Simulation summary

crystal; symmetry; case; theory; remark; result; measured
trigonal LaCaNaH6; P3, no. 143; -; RPA@r2SCAN; -; E_f -0.55 eV atom⁻¹; -
trigonal Ge3S4Se2; P3m1, no. 156; -; r2SCAN+D3(BJ); -; E_f -0.28 eV atom⁻¹; -
WN; Cm; -; TPSS; -; density of states within about 0.2 eV of the Fermi energy 0.134 states/eV per atom; -
Te; P3221; -; rVV10; -; calculated Eg^dir 0.519 eV; Te (hexagonal, P3121): band gap 0.33 eV
Hf2TaMo3; Cmm2; -; GGA-PBEsol; -; volume 17.4 Å³/atom; -
tetragonal In4V2Hf; I4/mmm, no. 139; -; HSE; -; volume 19.1 Å³/atom; -
rock-salt CaO; Fm-3m; -; r2SCAN+D3(BJ)-ATM; -; volume 13.6 Å³/atom; volume 13.94 Å³/atom (298 K, diffraction)
tetragonal NbMoY2Si2; P-4m2, no. 115; -; r2SCAN+D3(BJ)-ATM; -; E_f -0.69 eV atom⁻¹; -
tetragonal Ga3PdLa; I4mm, no. 107; -; SOGGA; -; density of states within about 0.2 eV of the Fermi energy 0.440 states/eV per atom; -
rhombohedral Ga5InB2N8; R3m, no. 160; -; HSE; -; me* 0.33 m0; -
CsCl; P63/mmc; -; HSE; without LO-TO splitting; highest phonon wavenumber at q = 0 (without LO–TO splitting) 135 1/cm; CsCl (Pm-3m): highest zone-centre phonon 101 cm⁻¹ (film, far-infrared transmission)
hexagonal ZnNi2Y; P63/mmc, no. 194; -; GGA-PBEsol; -; room-temperature resistivity 18.1 μΩ·cm; -
cubic RuNi; Pm-3m, no. 221; in the NiMn lattice; HSE; -; magnetic moment per atom 0.40 μ_B/atom; -
rhombohedral PdO2; R-3m, no. 166; -; optPBE-vdW; doubtful; directionally averaged hole effective mass (harmonic mean) 3.581 m0; -
Cd4HgS4Te; Imm2; +1% biaxial strain in the (001) plane; GGA-PBEsol; without LO-TO splitting; highest phonon wavenumber at q = 0 (without LO–TO splitting) 270 1/cm; -
cubic PtPd3Ti4Ge4; P-43m, no. 215; -; r²SCAN; -; "directionally averaged hole effective mass (harmonic mean) 0.731 m0; maximum phonon frequency at Γ (simulation cell) 280.9 1/cm; energy of mixing ΔE_mix (reference states: TiPtGe and TiPdGe, both in space group F-43m) 1.119 meV atom⁻¹"; -